{"formula": "Pb3CdSSe3", "sg": "#44", "xc": "rVV10", "remark": "doubtful", "mean electron effective mass [m_e]": 0.22}
{"formula": "ordered PtS1.25Te0.75", "sg": "#6", "case": "neutral platinum monovacancy (VPt) (site 1 of 4), 24-atom supercell", "xc": "r2SCAN-L", "density of states within about 0.4 eV of the Fermi level [states/eV per atom]": 0.365}
{"formula": "Cu2Al", "sg": "#164", "case": "(10-10) surface, 10.7 Å thick", "xc": "HSE", "remark": "doubtful: it includes the strain energy of another functional's geometry", "surface energy [J/m2]": 1.69}
{"formula": "MgPbSnSe3", "sg": "#156", "case": "bismuth atom occupying a tin lattice site (BiSn), substitution level 1/4", "xc": "HSE", "calculated widest gap near the Fermi level [eV]": 0.316, "calculated gap between filled and empty levels [eV]": 0.000}
{"formula": "Mg2In6Ga", "sg": "Immm", "xc": "MS-PBEl", "remark": "doubtful: it includes the strain energy of another functional's geometry", "energy of mixing from Mg8Ga and In8Ga in the I4/mmm structure [meV/atom]": -59.14}
{"formula": "LiScI4", "sg": "#12", "case": "two-dimensional (2D) nanosheet, 2 layers thick", "xc": "PET-MAD-S 1.6+D3(BJ) (machine-learned potential)", "cleavage energy [J/m2]": 0.20}
{"formula": "cubic double perovskite Ba2HoTaO6", "xc": "GGA-PBEsol", "net magnetic moment [μB/atom]": 0.40}
{"formula": "t-HfO2", "xc": "WC", "volume [Å³/atom]": 10.9, "experiment": "HfO2 (P21/c): volume 11.53 Å³/atom (diffraction)"}
{"formula": "stannite Cu2ZnGeTe4", "case": "platinum atom occupying a germanium lattice site (PtGe), substitution level 1/4", "xc": "HSE", "remark": "doubtful", "substitution energy [eV]": 1.04}
{"formula": "ordered In0.75Al0.25P0.625As0.375", "sg": "#1", "case": "neutral indium monovacancy (VIn) (site 2 of 6), vs. pure elements, 32 atoms/cell", "xc": "LDA", "remark": "doubtful: it includes the strain energy of another functional's geometry", "formation energy [eV]": 4.11}
{"formula": "Zr4Ag", "sg": "#139", "case": "(001) surface, 10.6 Å thick", "xc": "r²SCAN", "remark": "doubtful: it includes the strain energy of another functional's geometry", "surface energy [J/m2]": 1.41}
{"formula": "Pd3S2", "sg": "#155", "xc": "PET-MAD-S 1.6 (machine-learned potential)", "formation energy [eV/atom]": -0.24}